Simulation summary

- YAl2 in P6/mmm, -2% biaxial strain in the (0001) plane: HSE06 DOS near EF (about ±0.2 eV) 0.330 states/eV per atom, average electron speed at the Fermi level 7.189 10⁵ m/s, average in-plane normal stress (+ tensile, − compressive) -4.220 GPa
- AgBiSF2 in Cmcm: HSE06 heat of formation -1.38 eV/atom
- GeSe2 in P3121: HSE06 volume per atom 27.6 Å³/atom
- rhombohedral Se in R-3, at 6 GPa: rVV10 volume per atom 23.0 Å³/atom [experiment: Se (R-3) at ambient pressure: volume 27.51 Å³/atom (diffraction)]
- Na2Rh in Fm-3m: optB88-vdW (remark: without LO-TO splitting) highest phonon wavenumber at q = 0 (without LO–TO splitting) 198 cm⁻¹
- Y2Pt6B in Fm-3m: optB86b-vdW DOS near EF (about ±0.2 eV) 0.637 states/eV per atom
- delafossite CuInO2, +2.4% shear strain between [0001] and [1-100]: PBE0 wavenumber of the lowest-lying optical phonon at the Brillouin zone centre (negative if imaginary) 125.4 cm⁻¹
- Al2In2PAsSb2 in Cm, -0.5% uniaxial strain along [100]: r²SCAN+SOC strain energy per atom 0.215 meV atom⁻¹, uniaxial stress (+ tensile, − compressive) -0.492 GPa
- CuAl5 in C2/m: r2SCAN unit cell dimension a 4.862 Å, lattice constant b 2.812 Å, cell parameter along the c axis 13.25 Å, ρ_calc 3.637 g/cc, mean nearest-neighbour (NN) spacing 2.693 Å, average distance from Cu to its 12 nearest neighbors 2.694 Å
- CaRh3SiGe in P-6m2: AM05 heat of formation -0.80 eV/atom
- V2MoAu in P4/mmm: r2SCAN wavenumber of the lowest-lying optical phonon at the Brillouin zone centre (negative if imaginary) 116.3 cm⁻¹
- Ag2HgSiS2Se2 in Fmm2: HSE06 (remark: doubtful: it includes the strain energy of another functional's geometry) heat of formation -0.39 eV/atom
- PbPo in F-43m: OFR2 (remark: doubtful: the gap is so narrow that the bands may be inverted) electron effective mass 0.49 m₀
- Y2PtCuAl4 in Amm2: PBEsol DOS near EF (about ±0.2 eV) 0.277 states/eV per atom, Voigt–Reuss–Hill shear modulus 63.72 GPa, Hill Young's modulus EH 158.3 GPa, isotropic Poisson ratio (VRH) 0.242, isotropic aggregate VP 5.479 km/s, polycrystalline transverse sound velocity 3.196 km/s
- ZrGeO4 in I41/a, -0.75% biaxial strain in the (001) plane: rigid-ion Morse (force field) (remark: without LO-TO splitting) highest phonon wavenumber at q = 0 (without LO–TO splitting) 922 cm⁻¹ [experiment: unstrained ZrGeO4 (I41/a): highest zone-centre phonon 802 cm⁻¹ (powder, Raman spectroscopy)]
- Cd3HgZn2Te6 in P3m1: PBEsol θD from elastic constants 170.1 K